| Formula | Space group | Case | Theory | Result | observed |
|---|---|---|---|---|---|
| BaPbHf2O6 | P4/mmm | - | DFT-LDA | elastic stiffness constant C33 382.0 GPa; elastic stiffness constant C44 81.78 GPa; Hill-averaged Poisson ratio 0.270; polycrystalline longitudinal elastic wave velocity v_l 5.843 km/s; transverse wave speed c_T in a polycrystalline solid 3.280 km/s; Debye temperature (elastic) 453.1 K | - |
| DyRhIn5 | P4/mmm | - | DFT (PBEsol) | DOS within ~0.2 eV of E_F 1.037 states/eV per atom; spin polarisation near the Fermi level -71.67 %; maximum spin magnetic moment on a single atom 4.551 μB | ordered moment 8.1 μB (for Dy) |
| β-gallium sesquioxide | - | uniaxial [100] strain of +3% | DFT (PBEsol) | strain energy E_s 3.945 meV atom⁻¹; uniaxial stress σ (positive in tension) 4.222 GPa | - |
| Rb2Se3 | Cmc21 | uniaxial [010] strain of -2.25% | vdW-DF-C09 | strain energy E_s 1.256 meV atom⁻¹; uniaxial stress σ (positive in tension) -0.574 GPa | - |